First-principles data

- GaAl2B2As5 (Imm2): MACE-MPA-0+D3(BJ) (machine-learned potential) (remark: without LO-TO splitting) highest zone-center phonon 457 cm-1
- hcp Al, +1% biaxial strain in the (0001) plane: PBE (remark: without LO-TO splitting) highest zone-center phonon 306 cm-1
- PbGeSSe (R3m): PBE (remark: without LO-TO splitting) highest zone-center phonon 199 cm-1
- Ge2Si (C2/m), at 4 GPa: Tersoff (force field) (remark: without LO-TO splitting) highest zone-center phonon 528 cm-1
- HfSe2, two-dimensional (2D) nanosheet, +2.4% uniaxial strain in its plane, at right angles to a shortest lattice vector: LDA (remark: without LO-TO splitting) highest zone-center phonon 223 cm-1
- anti-K2NiF4-type Ca4Sb2O, -3% biaxial strain in the (001) plane: PET-OMat-S (machine-learned potential) (remark: without LO-TO splitting) highest zone-center phonon 393 cm-1
- VS2 (P-3m1), +3.6% biaxial strain in the (0001) plane, other dimensions held: PBE+D3(BJ) (remark: without LO-TO splitting) highest zone-center phonon 411 cm-1 [experiment: unstrained VS2 (P-3m1): highest zone-centre phonon 390 cm⁻¹ (powder, 5 K, far-infrared absorption in a CsI pellet)]
- InGaAlN3 (Cmc21): MACE-MPA-0 (machine-learned potential) (remark: without LO-TO splitting) highest zone-center phonon 716 cm-1
- ordered Si0.375Ge0.625 (P-43m), +1% biaxial strain in the (001) plane, other dimensions held: CHGNet 0.3.0 (machine-learned potential) (remark: without LO-TO splitting) highest zone-center phonon 209 cm-1
- CdZnS2 (P3m1): PBE (remark: without LO-TO splitting) highest zone-center phonon 308 cm-1
- TaAlO4 (P-4m2): PBE (remark: without LO-TO splitting) highest zone-center phonon 748 cm-1
- Pt2Ni (Fm-3m): MACE-MPA-0 (machine-learned potential) (remark: without LO-TO splitting) highest zone-center phonon 224 cm-1
- In2O (Pn-3m): MACE-MPA-0 (machine-learned potential) (remark: without LO-TO splitting) highest zone-center phonon 236 cm-1
- GeSi2O6 (C2), +2% uniaxial strain along [001]: PET-OMAD-S (machine-learned potential) (remark: without LO-TO splitting) highest zone-center phonon 1091 cm-1
- cadmoselite (CdSe): PBEsol (remark: without LO-TO splitting) highest zone-center phonon 186 cm-1
- InGaO3 (R3c): PBEsol (remark: without LO-TO splitting) highest zone-center phonon 632 cm-1
- InN (Pa-3): r²SCAN (remark: without LO-TO splitting) highest zone-center phonon 567 cm-1 [experiment: InN (F-43m): highest zone-centre phonon 457 cm⁻¹ (film, Raman scattering)]
- ilmenite-type LiNbO3 (R-3), at 4 GPa: PET-OMAD-S (machine-learned potential) (remark: without LO-TO splitting) highest zone-center phonon 766 cm-1 [experiment: LiNbO3 (R-3) at ambient pressure: highest zone-centre phonon 738 cm⁻¹ (powder, Raman scattering)]
- ordered InTe0.5Se0.5 (R3m): PBE+D3(BJ) (remark: without LO-TO splitting) highest zone-center phonon 208 cm-1
- ordered Mg0.5Cd0.5S (R3m), +2% biaxial strain in the (0001) plane, other dimensions held: PBEsol (remark: without LO-TO splitting) highest zone-center phonon 317 cm-1
- BiAgF4 (R-3m): PET-MAD-S 1.6+D3(BJ) (machine-learned potential) (remark: without LO-TO splitting) highest zone-center phonon 424 cm-1
- calcite-type AlBO3: r²SCAN (remark: without LO-TO splitting) highest zone-center phonon 1266 cm-1
- fluorite-type CoSi2 (Fm-3m), +2% biaxial strain in the (001) plane, other dimensions held: GFN1-xTB (tight binding) (remark: without LO-TO splitting) highest zone-center phonon 304 cm-1
- K2S3 (Cmc21), +3% biaxial strain in the (001) plane, other dimensions held: PBEsol (remark: without LO-TO splitting) highest zone-center phonon 449 cm-1